Relaxed structures from a DFT study of Ce on Al's site in Y3Al5O12 (Ia-3d)

They can include metastable forms and reference structures, such as a clean host or a free molecule. Learned potentials proposed many of the starting structures, and made any amorphous part.

A periodic cell (Al39CeO96Y24, charge -1), relaxed in r2SCAN:
160
Lattice="0 0 -12.0104 0 12.0104 0 12.0104 0 0" pbc="T T T"
Y 9.019 4.511 -11.996
Al 8.995 7.501 -12.006
Al 3.132 10.485 -11.994
Y 3.088 1.531 -11.928
O 5.415 1.802 -11.627
O 6.597 4.23 -11.632
O 0.646 7.737 -11.648
O 11.192 9.935 -11.604
O 7.736 0.362 -11.365
O 4.221 5.649 -11.416
O 10.23 6.404 -11.39
O 2.067 11.621 -11.197
O 9.571 2.607 -10.806
O 8.402 8.638 -10.793
O 3.669 9.322 -10.791
O 2.47 3.43 -10.737
Al 6.011 3.023 -10.495
Y 0.081 3.089 -10.48
Al 11.997 8.872 -10.479
Y 6.016 8.992 -10.507
O 0.383 5.415 -10.208
O 6.379 6.612 -10.219
O 5.605 11.391 -10.23
O 11.62 0.814 -9.943
O 8.637 4.785 -9.61
O 2.637 7.22 -9.607
O 9.407 10.808 -9.567
O 3.43 1.274 -9.54
O 7.219 2.403 -9.373
O 4.818 3.647 -9.355
O 1.203 9.571 -9.403
O 10.793 8.336 -9.316
Al 3.043 3.043 -8.967
Al 9.008 2.993 -9.007
Al 1.515 6.011 -8.988
Y 4.509 6.02 -9.002
Al 7.506 6 -9.005
Y 10.505 5.997 -8.989
Al 3.002 9.009 -9.017
Al 9.018 9.009 -9.009
Al 4.509 12.008 -8.996
Y 7.502 11.996 -9.021
Al 10.485 0.017 -8.879
Y 1.531 0.082 -8.922
O 1.273 2.47 -8.58
O 10.794 3.61 -8.638
O 4.794 8.399 -8.627
O 7.226 9.611 -8.636
O 2.655 4.819 -8.364
O 8.627 7.216 -8.397
O 3.372 10.794 -8.401
O 9.322 1.219 -8.34
O 5.649 0.594 -7.789
O 6.377 5.404 -7.788
O 0.378 6.598 -7.781
O 11.651 11.366 -7.739
Y 6.02 3.008 -7.502
Al 12.007 3.014 -7.501
Y 0.013 9.02 -7.499
Al 6.011 9.006 -7.507
O 3.647 2.655 -7.192
O 8.399 3.383 -7.216
O 2.399 8.637 -7.225
O 9.608 9.371 -7.219
O 1.802 0.383 -6.595
O 10.219 5.631 -6.611
O 4.222 6.378 -6.606
O 7.781 11.632 -6.598
O 11.391 1.78 -6.405
O 0.594 4.222 -6.362
O 6.604 7.787 -6.379
O 5.399 10.22 -6.379
Al -0.001 0 -6.005
Al 6.006 0 -6.006
Al 3.022 1.515 -5.999
Y 8.992 1.504 -5.994
Y 3.008 4.509 -5.99
Al 9.005 4.503 -5.999
Al 0 6.004 -6.004
Al 6.004 6.004 -6.006
Al 3.004 7.507 -6.011
Y 8.999 7.501 -6.018
Y 3.021 10.506 -6.014
Al 8.988 10.494 -6.011
O 6.611 1.791 -5.631
O 5.404 4.222 -5.632
O 11.417 7.787 -5.649
O 0.62 10.23 -5.606
O 4.229 0.378 -5.413
O 7.786 5.631 -5.406
O 1.79 6.379 -5.399
O 10.209 11.625 -5.418
O 2.403 2.637 -4.791
O 9.611 3.374 -4.784
O 3.612 8.627 -4.795
O 8.36 9.355 -4.82
Al 5.999 3.004 -4.504
Y 11.995 2.989 -4.508
Al 0.003 8.996 -4.509
Y 5.991 9 -4.509
O 0.362 0.646 -4.273
O 11.632 5.412 -4.228
O 5.63 6.604 -4.224
O 6.36 11.418 -4.223
O 2.694 10.794 -3.675
O 8.638 1.217 -3.608
O 3.382 4.794 -3.611
O 9.353 7.19 -3.649
O 4.784 2.4 -3.373
O 7.215 3.612 -3.383
O 1.217 8.402 -3.373
O 10.733 9.538 -3.437
Y 10.48 11.919 -3.083
Al 1.531 11.997 -3.138
Y 4.511 0.014 -2.99
Al 7.5 0.004 -3.015
Al 2.993 3.003 -3.002
Al 9.008 3.001 -2.992
Y 1.503 6.016 -3.018
Al 4.502 6.011 -3.004
Y 7.5 5.992 -3.011
Al 10.493 5.999 -3.022
Al 3.001 9.018 -3.002
Al 8.965 8.966 -3.044
O 1.218 3.669 -2.688
O 7.189 8.361 -2.656
O 10.807 2.443 -2.603
O 4.791 9.609 -2.639
O 8.572 10.734 -2.472
O 2.606 1.203 -2.438
O 9.37 4.792 -2.401
O 3.373 7.226 -2.399
O 0.406 11.192 -2.075
O 6.403 0.62 -1.78
O 5.631 5.399 -1.791
O 11.624 6.593 -1.801
Y 5.996 3.022 -1.504
Al 0.016 3.132 -1.525
Y 11.919 8.926 -1.53
Al 5.998 8.988 -1.516
O 9.537 8.573 -1.276
O 8.335 2.694 -1.217
O 3.609 3.373 -1.216
O 2.443 9.407 -1.203
O 9.934 0.406 -0.817
O 1.779 5.605 -0.619
O 7.787 6.361 -0.593
O 4.271 11.651 -0.644
O 0.813 2.067 -0.39
O 11.365 4.271 -0.359
O 5.411 7.782 -0.377
O 6.592 10.21 -0.385
Y 8.927 10.48 -0.091
Al 6.005 0 0
Al 8.871 1.532 -0.013
Al 3.014 4.51 -0.003
Al -0.001 6.005 0
Al 6.004 6.006 0.001
Y 2.988 7.502 -0.015
Ce 12 12 -0.01

A periodic cell (Al39CeO96Y24, atomic moments summing to 0.9 μB), relaxed in r2SCAN with forces of up to 0.11 eV/Å left:
160
Lattice="0 0 -12.0104 0 12.0104 0 12.0104 0 0" pbc="T T T"
Y 9.013 4.516 -12.002
Al 3.131 10.492 -11.989
Y 3.12 1.543 -11.93
O 0.65 7.738 -11.654
O 11.191 9.924 -11.652
O 5.419 1.805 -11.628
O 6.604 4.229 -11.635
O 7.737 0.355 -11.361
O 4.222 5.649 -11.411
O 10.231 6.407 -11.392
O 2.087 11.652 -11.191
O 9.588 2.599 -10.818
O 8.397 8.638 -10.794
O 3.666 9.325 -10.791
O 2.475 3.425 -10.734
Al 6.016 3.026 -10.494
Y 0.079 3.12 -10.466
Al 11.99 8.879 -10.492
Y 6.005 8.981 -10.502
O 0.382 5.419 -10.205
O 6.376 6.611 -10.219
O 5.604 11.391 -10.231
O 11.652 0.819 -9.924
O 8.641 4.785 -9.616
O 2.636 7.225 -9.607
O 9.412 10.818 -9.589
O 3.425 1.276 -9.536
O 7.224 2.402 -9.374
O 4.824 3.648 -9.352
O 1.193 9.589 -9.412
O 10.791 8.345 -9.324
Al 4.511 -0.001 -8.995
Al 3.049 3.048 -8.962
Al 9.01 2.995 -9.011
Al 1.516 6.016 -8.984
Y 4.511 6.024 -8.997
Al 7.505 5.996 -9.008
Y 10.502 6.006 -8.981
Al 2.999 9.01 -9.015
Al 9.016 9.011 -9.01
Y 7.495 12.002 -9.013
Al 10.493 0.021 -8.879
Y 1.542 0.08 -8.89
O 1.277 2.474 -8.586
O 10.794 3.613 -8.638
O 4.794 8.404 -8.624
O 7.226 9.617 -8.641
O 2.659 4.824 -8.362
O 8.625 7.216 -8.403
O 3.372 10.795 -8.397
O 9.324 1.218 -8.345
O 5.649 0.599 -7.788
O 6.379 5.402 -7.787
O 0.375 6.604 -7.782
O 11.655 11.361 -7.738
Al -0.001 3.015 -7.5
Y 6.024 3.013 -7.498
Y 0.008 9.014 -7.495
Al 6.014 9.009 -7.504
O 3.648 2.658 -7.187
O 8.403 3.386 -7.216
O 2.393 8.641 -7.225
O 9.608 9.375 -7.224
O 1.805 0.381 -6.591
O 10.22 5.634 -6.611
O 4.223 6.38 -6.608
O 7.781 11.635 -6.604
O 11.392 1.779 -6.406
O 0.599 4.222 -6.361
O 6.608 7.787 -6.379
O 5.399 10.22 -6.376
Al 0 0 -6.005
Al 6.005 0 -6.005
Al 3.026 1.516 -5.994
Y 8.982 1.508 -6.005
Y 3.013 4.512 -5.987
Al 9.008 4.506 -5.996
Al 0 6.005 -6.005
Al 6.005 6.005 -6.005
Al 3.001 7.505 -6.014
Y 8.998 7.499 -6.023
Y 3.029 10.502 -6.004
Al 8.984 10.494 -6.016
O 6.612 1.791 -5.634
O 5.401 4.223 -5.631
O 11.412 7.788 -5.649
O 0.618 10.231 -5.604
O 4.229 0.375 -5.406
O 7.787 5.631 -5.402
O 1.79 6.376 -5.399
O 10.206 11.628 -5.419
O 2.402 2.635 -4.786
O 9.617 3.37 -4.784
O 3.607 8.625 -4.794
O 8.362 9.352 -4.823
Al 5.996 3.002 -4.506
Y 12.002 2.997 -4.516
Al 0 8.995 -4.51
Y 5.987 8.998 -4.511
O 0.355 0.649 -4.273
O 11.635 5.406 -4.229
O 5.631 6.609 -4.223
O 6.361 11.412 -4.222
O 2.686 10.792 -3.666
O 8.639 1.216 -3.613
O 3.385 4.794 -3.607
O 9.352 7.187 -3.647
O 4.784 2.394 -3.369
O 7.216 3.607 -3.386
O 1.216 8.397 -3.372
O 10.733 9.536 -3.424
Y 10.467 11.931 -3.12
Al 1.517 11.99 -3.131
Y 4.515 0.009 -2.997
Al 7.499 0.001 -3.015
Al 2.994 2.999 -3
Al 9.011 3 -2.995
Y 1.509 6.005 -3.029
Al 4.505 6.014 -3.001
Y 7.498 5.987 -3.013
Al 10.494 5.994 -3.026
Al 3 9.016 -2.999
Al 8.961 8.962 -3.048
O 1.218 3.666 -2.686
O 7.186 8.363 -2.658
O 10.817 2.422 -2.598
O 4.786 9.608 -2.635
O 8.585 10.734 -2.474
O 2.597 1.192 -2.421
O 9.374 4.786 -2.403
O 3.369 7.226 -2.393
O 0.358 11.191 -2.087
O 6.406 0.619 -1.779
O 5.634 5.399 -1.79
O 11.629 6.591 -1.805
Y 6.005 3.029 -1.508
Al 0.02 3.132 -1.518
Y 11.931 8.89 -1.543
Al 5.994 8.984 -1.516
O 9.536 8.586 -1.276
O 8.344 2.686 -1.218
O 3.613 3.372 -1.216
O 2.422 9.412 -1.192
O 9.924 0.358 -0.819
O 1.779 5.604 -0.618
O 7.788 6.361 -0.599
O 4.273 11.655 -0.649
O 0.819 2.087 -0.358
O 11.361 4.273 -0.355
O 5.406 7.781 -0.375
O 6.591 10.206 -0.382
Y 8.89 10.467 -0.08
Ce 0 0 0
Al 6.005 0 0
Al 8.879 1.518 -0.02
Al 3.015 4.511 0
Al 0 6.005 0
Al 6.005 6.005 0
Y 2.997 7.495 -0.008
Al 8.995 7.499 0.001

A periodic cell (Al19CeO48Y12, charge +1), relaxed in HSE06 with forces of up to 0.21 eV/Å left:
80
Lattice="6.0052 6.0052 -6.0052 6.0052 6.0052 6.0052 6.0052 -6.0052 -6.0052" pbc="T T T"
O 11.65 0.741 -10.001
Al 10.485 0.01 -8.889
O 13.243 2.422 -8.623
O 9.332 1.22 -8.355
Al 12.001 2.989 -7.51
O 8.411 3.405 -7.201
O 7.779 -0.39 -6.619
O 6.747 -3.995 -6.369
O 11.401 1.773 -6.398
O 12.601 4.2 -6.37
Y 14.888 4.465 -6.061
Al 8.995 -1.502 -6.018
Al 6.006 0 -6.007
Y 8.982 1.502 -6.02
Al 9.128 4.478 -5.997
O 6.642 1.746 -5.652
O 10.207 -0.363 -5.417
O 13.757 6.361 -5.371
O 8.015 5.643 -5.265
O 8.428 -2.615 -4.775
O 14.409 2.638 -4.794
O 9.664 3.325 -4.788
Y 6.059 -2.874 -4.468
Al 5.997 2.882 -4.479
Y 11.998 2.975 -4.503
O 12.368 0.636 -4.261
O 6.371 -0.588 -4.202
O 11.62 5.395 -4.234
O 8.644 1.213 -3.61
O 15.418 4.812 -3.602
O 9.397 7.237 -3.586
O 7.201 3.601 -3.408
O 13.225 8.403 -3.37
O 4.787 2.348 -3.326
Y 10.473 -0.052 -3.13
Al 3.004 -3.002 -3.005
Y 4.503 0.013 -2.977
Al 7.509 0.012 -2.99
Al 3.004 3.003 -3.004
Al 9.009 3.003 -3.004
Al 10.509 5.994 -3.018
Y 13.513 5.992 -3.031
Y 7.549 6.058 -2.876
O 13.231 3.659 -2.682
O 4.794 -2.398 -2.638
O 10.817 2.405 -2.601
O 8.622 -1.232 -2.424
O 2.6 1.195 -2.407
O 9.375 4.792 -2.399
O 6.397 0.611 -1.774
O 11.647 6.595 -1.806
O 5.652 5.37 -1.747
Y 6.02 3.03 -1.504
Al 12.022 3.123 -1.529
Y 11.959 8.883 -1.543
O 8.354 2.681 -1.221
O 3.609 3.369 -1.215
O 9.59 8.62 -1.234
O 10.002 0.362 -0.743
O 4.261 -0.356 -0.638
O 7.812 6.369 -0.591
O 11.376 4.26 -0.358
Al 6.006 0 -0.002
Al 8.889 1.527 -0.012
Y 9.037 4.504 0.012
Al 6.007 6.006 -0.001
Al 9.023 7.509 0.01
Y 3.131 1.54 0.051
O 5.417 1.805 0.362
O 6.618 4.232 0.389
O 11.272 10 0.361
O 10.239 6.397 0.61
O 9.607 2.599 1.193
Al 6.018 3.017 1.501
O 8.687 4.785 2.346
O 4.775 3.584 2.613
Al 7.534 5.996 2.881
Al 3.004 3.003 3.001
O 6.369 5.264 3.994
Ce 6.007 6.005 5.998

A periodic cell (Al19CeO48Y12, net moment 1 μB), relaxed in HSE06 with forces of up to 0.22 eV/Å left:
80
Lattice="6.0052 6.0052 -6.0052 6.0052 6.0052 6.0052 6.0052 -6.0052 -6.0052" pbc="T T T"
O 11.658 0.805 -9.932
Al 10.498 0.027 -8.883
O 13.257 2.436 -8.621
O 9.322 1.219 -8.345
Al 12.004 2.988 -7.52
O 8.433 3.413 -7.198
O 7.781 -0.403 -6.621
O 6.819 -3.923 -6.373
O 11.406 1.77 -6.411
O 12.6 4.197 -6.375
Y 14.91 4.47 -6.074
Al 9.001 -1.51 -6.023
Y 8.979 1.503 -6.024
Al 9.143 4.484 -5.983
O 6.66 1.733 -5.656
O 10.209 -0.364 -5.425
O 13.75 6.358 -5.361
O 8.094 5.642 -5.202
O 8.447 -2.608 -4.769
O 14.413 2.639 -4.797
O 9.683 3.308 -4.791
Y 6.071 -2.9 -4.485
Al 5.98 2.869 -4.494
Y 12.007 2.972 -4.502
O 12.37 0.65 -4.276
O 6.372 -0.587 -4.206
O 11.612 5.395 -4.241
O 8.651 1.211 -3.615
O 15.431 4.817 -3.587
O 9.407 7.247 -3.576
O 7.195 3.579 -3.422
O 13.229 8.4 -3.372
O 4.79 2.33 -3.317
Y 10.486 -0.066 -3.113
Y 4.5 0.007 -2.979
Al 7.518 0.009 -2.998
Al 3.007 3.001 -3.009
Al 9.013 3 -3.009
Al 10.505 5.992 -3.02
Y 13.517 5.993 -3.04
Y 7.547 6.065 -2.9
O 13.237 3.672 -2.698
O 4.797 -2.4 -2.648
O 10.829 2.419 -2.597
O 8.617 -1.245 -2.444
O 2.594 1.184 -2.429
O 9.374 4.788 -2.404
O 6.41 0.606 -1.778
O 11.65 6.588 -1.812
O 5.656 5.353 -1.742
Y 6.021 3.032 -1.509
Al 12.043 3.131 -1.525
Y 11.953 8.897 -1.54
O 8.342 2.69 -1.228
O 3.614 3.362 -1.22
O 9.578 8.611 -1.249
O 9.93 0.356 -0.815
O 4.274 -0.359 -0.658
O 7.815 6.368 -0.591
O 11.363 4.267 -0.362
Al 6.009 -0.002 -0.006
Al 8.881 1.515 -0.036
Y 9.043 4.499 0.001
Al 6.01 6.003 -0.006
Al 12.014 6.003 -0.007
Al 9.025 7.513 0.005
Y 3.112 1.529 0.057
O 5.423 1.803 0.356
O 6.618 4.233 0.395
O 11.207 9.925 0.353
O 10.243 6.405 0.603
O 9.592 2.587 1.179
Al 6.021 3.012 1.501
O 8.702 4.781 2.325
O 4.767 3.566 2.6
Al 7.528 5.974 2.865
Al 3.008 3 2.996
Al 9.012 3 2.995
O 6.37 5.192 3.913
Ce 6.011 6.006 5.995

A periodic cell (Al19CeO48Y12, charge -1), relaxed in HSE06 with forces of up to 0.12 eV/Å left:
80
Lattice="6.0052 6.0052 -6.0052 6.0052 6.0052 6.0052 6.0052 -6.0052 -6.0052" pbc="T T T"
O 11.641 0.758 -10
Al 10.495 0.023 -8.898
O 13.236 2.403 -8.633
O 9.334 1.223 -8.354
Al 12.01 2.995 -7.517
O 8.471 3.4 -7.199
O 7.784 -0.402 -6.617
O 6.765 -3.991 -6.377
O 11.403 1.777 -6.41
O 12.598 4.205 -6.38
Y 14.997 4.494 -6.138
Al 9.001 -1.51 -6.009
Al 6.014 0.011 -6.014
Al 12.004 0.007 -5.998
Y 8.99 1.5 -6.004
Al 9.121 4.489 -5.984
Al 12.022 5.997 -6
O 6.675 1.733 -5.642
O 10.21 -0.372 -5.421
O 13.745 6.37 -5.339
O 8.02 5.635 -5.249
O 8.41 -2.626 -4.783
O 14.425 2.649 -4.794
O 9.665 3.329 -4.783
Y 6.048 -2.933 -4.483
Y 12.014 2.982 -4.511
Al 6.018 2.827 -4.441
O 12.376 0.667 -4.274
O 6.37 -0.583 -4.206
O 11.61 5.397 -4.229
O 8.656 1.214 -3.595
O 9.386 7.23 -3.604
O 15.412 4.812 -3.543
O 7.215 3.573 -3.385
O 13.225 8.418 -3.357
O 4.81 2.311 -3.273
Al 2.998 -2.992 -2.992
Y 10.5 -0.13 -3.022
Y 4.529 0.005 -2.964
Al 7.521 0.012 -3
Al 3.015 3.014 -3.01
Al 9.021 2.997 -2.993
Al 10.502 6.004 -3.012
Y 13.513 6.008 -3.025
Y 7.527 6.049 -2.936
O 13.234 3.659 -2.68
O 4.804 -2.398 -2.646
O 10.82 2.466 -2.608
O 8.577 -1.265 -2.453
O 2.622 1.209 -2.435
O 9.367 4.803 -2.399
O 6.424 0.606 -1.765
O 11.64 6.59 -1.803
O 5.656 5.367 -1.745
Y 6.011 3.042 -1.479
Al 12.034 3.115 -1.518
Y 11.881 8.992 -1.513
O 9.56 8.575 -1.267
O 8.318 2.734 -1.198
O 3.608 3.361 -1.205
O 9.904 0.507 -0.815
O 4.264 -0.35 -0.64
O 7.809 6.367 -0.586
O 11.373 4.263 -0.352
Y 3.075 1.522 0.04
Al 8.833 1.566 0.01
Y 9.049 4.527 0.005
Al 9.014 7.519 0.01
O 5.424 1.801 0.362
O 6.612 4.242 0.415
O 11.199 9.903 0.506
O 10.248 6.422 0.604
O 9.579 2.621 1.207
Al 6.018 3.008 1.513
O 8.74 4.809 2.31
O 4.741 3.554 2.569
Al 7.572 6.017 2.825
Al 2.989 2.988 2.986
O 6.513 5.192 3.896
Ce 5.907 5.906 5.904

A periodic cell (Al19CeO48Y12, charge -1), relaxed in HSE06:
80
Lattice="6.0052 6.0052 -6.0052 6.0052 6.0052 6.0052 6.0052 -6.0052 -6.0052" pbc="T T T"
O 11.646 0.789 -9.95
Al 9.018 -2.989 -9.016
Al 9.003 3.011 -8.996
Al 10.495 0.029 -8.879
O 13.241 2.409 -8.63
O 9.325 1.225 -8.341
Al 12.007 2.991 -7.519
O 8.466 3.41 -7.194
O 7.779 -0.405 -6.616
O 6.796 -3.943 -6.373
O 11.404 1.772 -6.413
O 12.593 4.199 -6.379
Y 14.98 4.479 -6.148
Al 8.997 -1.512 -6.012
Al 12.002 0.001 -5.994
Y 8.981 1.501 -6.003
Al 9.139 4.488 -5.978
Al 12.025 5.995 -6.006
O 6.668 1.734 -5.647
O 10.205 -0.372 -5.426
O 13.746 6.365 -5.345
O 8.068 5.639 -5.218
O 8.416 -2.622 -4.778
O 14.422 2.646 -4.792
O 9.678 3.319 -4.782
Y 6.055 -2.912 -4.48
Al 6.005 2.839 -4.455
Y 12.015 2.975 -4.505
O 12.372 0.662 -4.273
O 6.365 -0.578 -4.21
O 11.606 5.397 -4.235
O 8.652 1.216 -3.598
O 9.389 7.234 -3.598
O 15.423 4.819 -3.547
O 7.208 3.575 -3.394
O 13.227 8.415 -3.361
O 4.804 2.316 -3.282
Y 10.485 -0.139 -3.039
Y 4.52 0.008 -2.967
Al 7.515 0.016 -3.004
Al 9.023 2.997 -2.996
Al 10.5 6 -3.016
Y 13.513 6.009 -3.033
Y 7.534 6.054 -2.913
O 13.236 3.672 -2.688
O 4.801 -2.396 -2.646
O 10.825 2.46 -2.596
O 8.565 -1.267 -2.462
O 2.614 1.202 -2.433
O 9.368 4.8 -2.398
O 6.421 0.608 -1.77
O 11.64 6.586 -1.808
O 5.655 5.358 -1.736
Y 6.015 3.04 -1.488
Al 12.04 3.133 -1.519
Y 11.872 8.974 -1.528
O 9.552 8.563 -1.269
O 8.322 2.724 -1.204
O 3.61 3.361 -1.208
O 9.904 0.467 -0.817
O 4.272 -0.352 -0.649
O 7.804 6.364 -0.581
O 11.364 4.271 -0.353
Y 3.095 1.527 0.047
Al 8.845 1.552 -0.003
Y 9.046 4.519 0.006
Al 12.012 6.018 -0.012
Al 9.01 7.514 0.014
O 5.428 1.798 0.356
O 6.614 4.237 0.413
O 11.197 9.903 0.465
O 10.243 6.42 0.607
O 9.582 2.613 1.2
Al 6.022 3.003 1.507
O 8.731 4.802 2.314
O 4.739 3.545 2.556
Al 7.558 6.004 2.836
Al 2.99 2.989 2.986
O 6.473 5.191 3.896
Ce 5.963 5.961 5.959

A periodic cell (Al19CeO48Y12, charge -1, net moment 2 μB), relaxed in HSE06:
80
Lattice="6.0052 6.0052 -6.0052 6.0052 6.0052 6.0052 6.0052 -6.0052 -6.0052" pbc="T T T"
O 11.642 0.793 -9.945
Al 9.002 3.01 -8.997
Al 10.494 0.028 -8.877
O 13.242 2.415 -8.627
O 9.324 1.224 -8.342
Al 12.005 2.992 -7.52
O 8.459 3.41 -7.19
O 7.779 -0.406 -6.617
O 6.801 -3.938 -6.376
O 11.403 1.773 -6.414
O 12.594 4.198 -6.38
Y 14.982 4.482 -6.142
Al 8.998 -1.513 -6.014
Al 12.001 0.002 -5.995
Y 8.979 1.5 -6.003
Al 9.141 4.488 -5.98
Al 12.024 5.994 -6.005
O 6.666 1.732 -5.644
O 10.205 -0.373 -5.425
O 13.744 6.368 -5.347
O 8.073 5.637 -5.214
O 8.421 -2.62 -4.776
O 14.421 2.645 -4.793
O 9.677 3.319 -4.783
Y 6.062 -2.911 -4.482
Al 6.003 2.84 -4.455
Y 12.014 2.971 -4.506
O 12.375 0.66 -4.276
O 6.363 -0.581 -4.208
O 11.605 5.397 -4.235
O 8.651 1.215 -3.599
O 15.422 4.822 -3.553
O 9.391 7.236 -3.593
O 7.207 3.577 -3.395
O 13.226 8.414 -3.362
O 4.801 2.318 -3.283
Y 10.488 -0.131 -3.037
Y 4.516 0.01 -2.967
Al 7.514 0.015 -3.004
Al 9.021 2.995 -2.997
Al 15.021 3.015 -3.012
Al 10.499 5.998 -3.015
Y 13.512 6.009 -3.036
Y 7.531 6.06 -2.913
O 13.234 3.671 -2.69
O 4.798 -2.397 -2.647
O 10.828 2.451 -2.596
O 8.569 -1.263 -2.46
O 2.613 1.201 -2.432
O 9.367 4.797 -2.398
O 6.418 0.607 -1.771
O 11.639 6.587 -1.808
O 5.654 5.357 -1.734
Y 6.016 3.04 -1.492
Al 12.039 3.135 -1.519
Y 11.879 8.977 -1.525
O 9.554 8.567 -1.266
O 8.325 2.723 -1.208
O 3.609 3.361 -1.211
O 9.902 0.462 -0.815
O 4.274 -0.353 -0.651
O 7.806 6.361 -0.584
O 11.363 4.273 -0.355
Al 8.846 1.551 -0.005
Y 9.047 4.515 0.008
Al 12.014 6.018 -0.013
Al 9.01 7.513 0.013
Y 3.096 1.526 0.054
O 5.426 1.799 0.355
O 6.615 4.236 0.41
O 11.199 9.901 0.461
O 10.242 6.416 0.607
O 9.583 2.611 1.199
Al 6.022 3.004 1.506
O 8.73 4.799 2.317
O 4.743 3.547 2.56
Al 7.558 6.002 2.837
Al 2.993 2.991 2.989
O 6.468 5.194 3.893
Ce 5.965 5.965 5.962

A periodic cell (Al19CeO48Y12, charge +1), relaxed in DD-RSH-CAM:
80
Lattice="6.0052 6.0052 -6.0052 6.0052 6.0052 6.0052 6.0052 -6.0052 -6.0052" pbc="T T T"
O 11.654 0.719 -9.998
Al 10.488 0.011 -8.886
O 13.242 2.435 -8.626
O 9.331 1.216 -8.366
Al 12.001 2.989 -7.512
O 8.434 3.404 -7.199
O 7.782 -0.392 -6.603
O 6.726 -3.991 -6.365
O 11.416 1.775 -6.399
O 12.59 4.196 -6.37
Y 14.877 4.463 -6.07
Al 8.995 -1.505 -6.018
Al 6.006 0 -6.007
Y 8.979 1.502 -6.023
Al 9.133 4.481 -5.996
O 6.63 1.741 -5.653
O 10.202 -0.363 -5.428
O 13.752 6.36 -5.383
O 8.021 5.647 -5.287
O 8.442 -2.619 -4.777
O 14.424 2.643 -4.798
O 9.653 3.325 -4.791
Y 6.069 -2.864 -4.464
Al 5.996 2.879 -4.483
Y 11.996 2.972 -4.505
O 12.366 0.624 -4.266
O 6.37 -0.578 -4.198
O 11.62 5.41 -4.232
O 8.649 1.209 -3.596
O 15.416 4.814 -3.579
O 9.393 7.236 -3.572
O 7.198 3.578 -3.405
O 13.221 8.417 -3.365
O 4.791 2.359 -3.326
Y 10.47 -0.062 -3.141
Al 3.004 -3.002 -3.004
Y 4.505 0.016 -2.974
Al 7.512 0.011 -2.99
Al 3.004 3.003 -3.004
Al 9.009 3.003 -3.004
Al 10.507 5.994 -3.018
Y 13.514 5.989 -3.035
Y 7.55 6.068 -2.865
O 13.227 3.647 -2.683
O 4.797 -2.411 -2.644
O 10.82 2.428 -2.603
O 8.626 -1.23 -2.437
O 2.603 1.192 -2.43
O 9.37 4.796 -2.413
O 6.399 0.596 -1.777
O 11.649 6.584 -1.811
O 5.653 5.382 -1.743
Y 6.023 3.033 -1.503
Al 12.023 3.127 -1.526
Y 11.949 8.871 -1.544
O 8.365 2.681 -1.217
O 3.595 3.364 -1.211
O 9.577 8.624 -1.232
O 9.996 0.359 -0.721
O 4.266 -0.354 -0.625
O 7.816 6.369 -0.58
O 11.388 4.264 -0.356
Al 6.007 0 -0.002
Al 8.885 1.525 -0.012
Y 9.04 4.504 0.014
Al 6.007 6.005 -0.002
Al 9.023 7.511 0.01
Y 3.143 1.543 0.061
O 5.428 1.809 0.361
O 6.602 4.23 0.39
O 11.293 9.996 0.357
O 10.236 6.397 0.595
O 9.584 2.602 1.19
Al 6.018 3.017 1.504
O 8.688 4.79 2.357
O 4.777 3.57 2.617
Al 7.531 5.995 2.877
Al 3.004 3.003 3.001
O 6.365 5.286 3.988
Ce 6.006 6.004 6.002

A periodic cell (Al19CeO48Y12, net moment 1 μB), relaxed in DD-RSH-CAM with forces of up to 0.16 eV/Å left:
80
Lattice="6.0052 6.0052 -6.0052 6.0052 6.0052 6.0052 6.0052 -6.0052 -6.0052" pbc="T T T"
O 11.662 0.798 -9.919
Al 10.501 0.034 -8.874
O 13.257 2.453 -8.621
O 9.32 1.22 -8.348
Al 12.004 2.99 -7.521
O 8.454 3.414 -7.189
O 7.782 -0.406 -6.608
O 6.809 -3.908 -6.363
O 11.421 1.77 -6.417
O 12.593 4.193 -6.372
Y 14.899 4.467 -6.092
Al 9.001 -1.512 -6.023
Al 6.01 -0.002 -6.011
Y 8.977 1.5 -6.021
Al 9.153 4.489 -5.975
O 6.651 1.727 -5.659
O 10.206 -0.365 -5.436
O 13.744 6.357 -5.371
O 8.108 5.652 -5.212
O 8.465 -2.613 -4.771
O 14.424 2.643 -4.801
O 9.678 3.309 -4.79
Y 6.088 -2.883 -4.469
Al 5.973 2.86 -4.497
Y 12.001 2.961 -4.511
O 12.368 0.637 -4.283
O 6.371 -0.578 -4.203
O 11.613 5.408 -4.239
O 8.654 1.211 -3.602
O 15.432 4.824 -3.566
O 9.405 7.244 -3.556
O 7.188 3.559 -3.423
O 13.226 8.413 -3.366
O 4.788 2.334 -3.317
Y 10.473 -0.081 -3.133
Y 4.508 0.009 -2.971
Al 7.52 0.009 -2.999
Al 9.012 3.001 -3.009
Al 10.506 5.992 -3.02
Y 13.522 5.992 -3.047
Y 7.545 6.083 -2.891
O 4.797 -2.412 -2.651
O 13.235 3.666 -2.703
O 10.837 2.444 -2.595
O 8.62 -1.244 -2.462
O 2.592 1.176 -2.452
O 9.37 4.792 -2.416
O 6.415 0.592 -1.779
O 11.655 6.579 -1.816
O 5.656 5.362 -1.736
Y 6.02 3.036 -1.513
Al 12.052 3.141 -1.52
Y 11.935 8.887 -1.544
O 8.347 2.694 -1.227
O 3.599 3.357 -1.218
O 9.559 8.612 -1.248
O 9.918 0.351 -0.808
O 4.281 -0.356 -0.647
O 7.819 6.362 -0.584
O 11.375 4.274 -0.359
Ce 0.003 -0.005 -0.005
Al 6.01 -0.002 -0.007
Al 8.872 1.512 -0.043
Y 9.05 4.5 0.006
Al 6.01 6.003 -0.007
Al 9.022 7.512 0.005
Y 3.129 1.535 0.072
O 11.215 9.909 0.346
O 5.434 1.807 0.354
O 6.604 4.23 0.396
O 10.243 6.407 0.588
O 9.57 2.587 1.172
Al 6.021 3.011 1.503
O 8.705 4.781 2.331
O 4.768 3.547 2.603
Al 7.523 5.966 2.855
Al 3.007 3.001 2.996
Al 9.012 3 2.996
Al 9.012 9.006 2.996
O 6.36 5.204 3.899
